[r²SCAN+U] CuCr2O4H (P-6m2): average Bader volume of Cu = 14.2 Å^3, average Bader volume of Cr = 7.7 Å^3, average Bader volume of O = 11.7 Å^3, average Bader volume of H = 1.2 Å^3
[r²SCAN] Ca2Mg2Pd15 (R-3m): spectral width of the hyperbolic regime = 0.00 eV, average imaginary part of the interband relative permittivity (800–2500 nm) = 44
[r²SCAN+rVV10] Rb3Tl3As2 (Cmcm): ratio of absorption cross-section to particle volume for a small sphere suspended in water at wavelengths of 400 to 700 nm = 12 μm²/μm³, ratio of absorption cross-section to particle volume for a small sphere suspended in water at wavelengths of 700 to 1350 nm = 4.5 μm²/μm³
[r²SCAN] tetragonal LiK2OCl (P4/mmm): distance to the convex hull = 73 meV atom⁻¹, E_coh per atom = 3.25 eV/atom, calculated density = 2.15 g/cm^3
[r²SCAN] tetragonal Ga4Au3Ca2Sb (P-4m2): imaginary part of the dielectric constant due to interband transitions at 0.5 eV = 74, imaginary part of the dielectric constant due to interband transitions at 0.75 eV = 67, imaginary part of the dielectric constant due to interband transitions at 1 eV = 37, imaginary part of the dielectric constant due to interband transitions at 1.25 eV = 25, imaginary part of the dielectric constant due to interband transitions at 1.5 eV = 19, imaginary part of the dielectric constant due to interband transitions at 2 eV = 18
[r²SCAN] La8CoRhPd2 (P2/m): EFG tensor eigenvalue Vzz for Co = 3.98 ×10²¹ V/m², asymmetry parameter η of the Co EFG tensor = 0.48, Co quadrupolar coupling magnitude = 40.4 MHz, highest zero-field quadrupole resonance frequency of the Co nuclei = 8.46 MHz, EFG tensor eigenvalue Vzz for Rh = -11.2 ×10²¹ V/m², asymmetry parameter η of the Rh EFG tensor = 0.49
[r²SCAN+rVV10] C18H24N6O6S2 (P-1): EFG tensor eigenvalue Vzz for S = -1.49 ×10²¹ V/m², asymmetry parameter η of the S EFG tensor = 0.45, S quadrupolar coupling magnitude = 2.51 MHz, highest zero-field quadrupole resonance frequency of the S nuclei = 1.29 MHz
[r²SCAN] orthorhombic Mo4W3Ta (Pmmm): bulk modulus K = 282 GPa
[r²SCAN] tetragonal Ru4MnTi3 (P4/mmm): average volume per atom = 14.3 Å³/atom
[r²SCAN+rVV10] trigonal YSrCsBr6 (P-31c): average volume per atom = 41.5 Å³/atom
[r²SCAN+rVV10] Sr2Pd4InBi3 (P-4m2): average volume per atom = 24.4 Å³/atom
[r²SCAN] orthorhombic ordered Ba0.25Sr0.25Ca0.5 (Cmcm): calculated energy band gap = 0.00 eV
[r²SCAN] orthorhombic Rh (Cmcm): ε1 at 633 nm = -31, imaginary dielectric function ε2(633 nm) = 39
[r²SCAN] monoclinic GaBaN (C2/m): number of electrons in occupied 5p states per Ba atom = 6.0, centre of gravity of the occupied Ba 5p states with respect to the Fermi energy = -13.84 eV, number of electrons in occupied 4s states per Ga atom = 1.2, centre of gravity of the occupied Ga 4s states with respect to the Fermi energy = -6.31 eV, number of electrons in occupied 4p states per Ga atom = 2.5, centre of gravity of the occupied Ga 4p states with respect to the Fermi energy = -1.94 eV
[r²SCAN] cubic CeNa3F8 (Pm-3m): average volume per atom = 13.4 Å³/atom
[r²SCAN+U] Na2U2O5F2 (I4/mmm): average Bader volume of Na = 9.2 Å^3, average Bader volume of U = 16.0 Å^3, average Bader volume of O = 17.7 Å^3, average Bader volume of F = 18.8 Å^3
[r²SCAN+rVV10] KNa2Sn2Br7 (Imm2): average volume per atom = 33.1 Å³/atom
[r²SCAN] cubic Ni5Sc (F-43m): imaginary part of the dielectric constant due to interband transitions at 0.5 eV = 98, imaginary part of the dielectric constant due to interband transitions at 0.75 eV = 78, imaginary part of the dielectric constant due to interband transitions at 1 eV = 61, imaginary part of the dielectric constant due to interband transitions at 1.25 eV = 43, imaginary part of the dielectric constant due to interband transitions at 1.5 eV = 35, imaginary part of the dielectric constant due to interband transitions at 2 eV = 23
[r²SCAN] tetragonal AlFe5Hf2B2 (P4/mbm): number of electrons in occupied 5d states per Hf atom = 3.1, centre of gravity of the occupied Hf 5d states with respect to the Fermi energy = -2.94 eV, number of electrons in occupied 3d states per Fe atom = 6.9, centre of gravity of the occupied Fe 3d states with respect to the Fermi energy = -2.20 eV, number of electrons in occupied 3p states per Al atom = 2.5, centre of gravity of the occupied Al 3p states with respect to the Fermi energy = -3.41 eV
[r²SCAN] Tutton salt Rb2Mg(SO4)2·6H2O: distance to the convex hull = 0.0 meV atom⁻¹, E_coh per atom = 3.98 eV/atom, calculated density = 2.41 g/cm^3 [measured: density = 2.386 g/cm³ (monoclinic, 293 K)]
[r²SCAN+U] Ba2MnUO6 (Fm-3m): B/G ratio = 2.09, longitudinal sound velocity vL = 5.12 km s⁻¹, S-wave velocity VS = 2.77 km s⁻¹, mean sound speed = 3.09 km s⁻¹, θ_Debye = 371 K, minimal lattice thermal conductivity (k_min) = 0.96 W/(m·K)
[r²SCAN+rVV10] monoclinic C5H4AgF3N2O3S (C2/c): VB1–VB2 splitting = 0.00 eV
[r²SCAN+rVV10 shifted to the HSE06 gap] tetragonal AgTl2LiS4 (I-4): calculated blueshift of the absorption onset from the bandgap = 0.02 eV, direct optical absorption onset E_onset at 10 μm⁻¹ = 2.16 eV, α_direct at λ = 589 nm = 9.5 per μm, η_max of an ideal 0.5 μm thick solar cell (direct transitions only) = 32.2 %
[r²SCAN+U] monoclinic Pt2CuNa2O6 (C2/m): average Bader volume of Na = 8.1 Å^3, average Bader volume of Cu = 9.4 Å^3, average Bader volume of Pt = 13.2 Å^3, average Bader volume of O = 13.2 Å^3
[r²SCAN] monoclinic SnGa2Mn2 (C2/m): Mn spin moment magnitude (with SOC) = 3.36 μB
[r²SCAN+rVV10] La5Au2O2 (Fmmm): magnetization = 0.032 T, spin polarisation P(EF) = -11 %
[r²SCAN] orthorhombic Mg5LaGe2 (Immm): ε1 at 633 nm = -2.4, imaginary dielectric function ε2(633 nm) = 18
[GW (G0W0 from r²SCAN)] monoclinic InBiS3 (P2_1/m): calculated minimum direct energy gap = 2.29 eV, quasiparticle weight at the valence band maximum = 0.76, quasiparticle weight at the conduction band minimum = 0.79, calculated energy gap including spin-orbit interaction = 1.56 eV, calculated smallest direct gap including spin–orbit coupling (SOC) = 1.72 eV [measured: InBiS3 (Pnma): band gap = 1.3 eV (film, 500 nm, optical absorption)]
[r²SCAN] monoclinic Zn2SeO7Te (P2_1): elastic modulus c44 = 18.8 GPa, elastic modulus c55 = 28.8 GPa, elastic modulus c66 = 24.5 GPa, elastic modulus c15 = 17.5 GPa, elastic modulus c25 = 7.1 GPa, elastic modulus c35 = 19.6 GPa
[r²SCAN+rVV10] tetragonal La2AsS (P4/mmm): number of electrons in occupied 5d states per La atom = 2.0, number of electrons in occupied 4f states per La atom = 0.2, centre of gravity of the occupied La 4f states with respect to the Fermi energy = -2.34 eV, number of electrons in occupied 4s states per As atom = 1.4, centre of gravity of the occupied As 4s states with respect to the Fermi energy = -10.53 eV, number of electrons in occupied 4p states per As atom = 3.7
[r²SCAN+U] tetragonal UCa2F8 (I4/mmm): nearest-neighbour bond length d(U–F) = 2.29 angstrom, nearest-neighbour bond length d(Ca–F) = 2.36 angstrom
[r²SCAN] ScRhPt6 (P4/mmm): imaginary part of the dielectric constant due to interband transitions at 0.5 eV = 101, imaginary part of the dielectric constant due to interband transitions at 0.75 eV = 73, imaginary part of the dielectric constant due to interband transitions at 1 eV = 52, imaginary part of the dielectric constant due to interband transitions at 1.25 eV = 37, imaginary part of the dielectric constant due to interband transitions at 1.5 eV = 33, imaginary part of the dielectric constant due to interband transitions at 2 eV = 30